Calculated properties

## LuNiZn4 (F-43m, cubic)
rMS-RPBEl results
density of states within about 0.2 eV of the Fermi energy: 0.600 states/eV per atom

## NiAuPd3In (P-6m2)
optPBE-vdW results
atomic volume: 16 Å³ per atom

## L12 Pd3Sn, under biaxial strain of +3% in the (111) plane
rSCAN results
atomic volume: 17 Å³ per atom
expt.: unstrained Pd3Sn (Pm-3m): volume = 15.61 Å³/atom (diffraction)

## W2Mo2NbCrC6 (Cm, monoclinic), under biaxial strain of -1.2% in the (001) plane
hybrid DFT (HSE06) results
atomic volume: 10 Å³ per atom

## SrCu2GeS4 (I-42m, tetragonal), same cell size and shape as CaCu2GeS4
DFT (r2SCAN) results
lowest photon energy hν with α ≥ 10 μm⁻¹: 2.420 eV
reflectance at 589 nm: 26.44 %
refractive index at 589 nm: 3.114
imaginary part of the refractive index at 589 nm: 0.093
refractive index at 193 nm: 2.116
imaginary part of the refractive index at 193 nm: 1.312

## Fe5Ni6Al (Immm)
DFT (r2SCAN) results
density of states within about 0.4 eV of the Fermi energy: 0.584 states/eV per atom
spin polarization around the Fermi energy: -48.34 %
highest spin moment of any atom: 2.942 μ_B

## Ir3Co2 (Cmmm, orthorhombic)
PET-OMat-S (machine-learned potential) results
G_Hill: 139.7 GPa
Hill-averaged Young's modulus: 354.8 GPa
Voigt-Reuss-Hill Poisson ratio ν_VRH: 0.270
speed of sound (longitudinal, polycrystalline): 5.030 km/s
polycrystalline shear wave velocity: 2.823 km/s
Debye characteristic temperature from elastic data: 396.2 K

## Ga4Al2P3As3 (Pm, monoclinic), uniaxial strain ε = +3.6% along [100]
r2SCAN+D3(BJ) results
m_e*: 0.22 m0

## GaB3N2P2, freestanding sheet, in-plane uniaxial ε = +1%, ⊥ shortest lattice translation
hybrid DFT (HSE06) results
transverse in-plane strain ε_trans: -0.155 %

## K2GaH5 (P4/mmm, tetragonal)
hybrid DFT (HSE06) results
bulk elastic modulus: 21 GPa

## TiPd3 (Pmmn, orthorhombic), (001) in-plane biaxial strain of +3%, no out-of-plane cell relaxation
SOGGA results
remark: doubtful: the average over energy may be far from the value at the Fermi level itself, and can even change the other way
density of states within about 0.2 eV of the Fermi energy: 0.545 states/eV per atom

## LiCu8 (I4/mmm, tetragonal)
MS-B86bl results
remark: doubtful: it includes the strain energy of another functional's geometry
ΔE_f: 0.0 eV/atom

## K2VBr6 (Fm-3m, cubic), spin polarisation off
DFT (r2SCAN) results
density of states within about 0.4 eV of the Fermi energy: 0.823 states/eV per atom

## LaPdZn (Pnma, orthorhombic)
DFT (r2SCAN) results
atomic volume: 22 Å³ per atom

## CuSnO2 (C2/m, monoclinic)
HSE12 results
calculated band-gap energy: 2.6 eV

## FeIr3 (Pm-3m, cubic)
hybrid DFT (HSE06) results
density of states within about 0.2 eV of the Fermi energy: 0.550 states/eV per atom
spin polarization around the Fermi energy: 19.97 %
highest spin moment of any atom: 3.553 μ_B

## carbon bisulfide (CS2) (P42/mnm, tetragonal), P = 3 GPa
DFT (LDA) results
atomic volume: 19 Å³ per atom

## Sc2C3N6 (R-3c, rhombohedral), P = 5 GPa
hybrid DFT (HSE06) results
calculated band-gap energy: 4.6 eV

## ordered ZnS0.25Se0.75 (Amm2, orthorhombic), uniaxial strain ε = -1.5% along [010]
AM05 results
harmonic mean of the directional hole effective masses: 0.300 m0

## ZrPtS4 (P2/m, monoclinic), under biaxial strain of -1% in the (100) plane
rev-vdW-DF2 results
atomic volume: 20 Å³ per atom

## LuBiO4 (P2/c, monoclinic)
hybrid DFT (HSE06) results
calculated band-gap energy: 1.9 eV

## TaWMoCo5 (Amm2)
DFT (r2SCAN) results
remark: doubtful
atomic volume: 13 Å³ per atom

## Sc5Ni (C2/m, monoclinic)
PET-OMat-S (machine-learned potential) results
remark: without LO-TO splitting
top zone-centre optical mode: 225 cm^-1

## Sr3MoO6 (C2/m, monoclinic), P = 5 GPa
evGW@r2SCAN results
calculated minimum direct energy gap: 4.875 eV
median optical excitation energy: 10.30 eV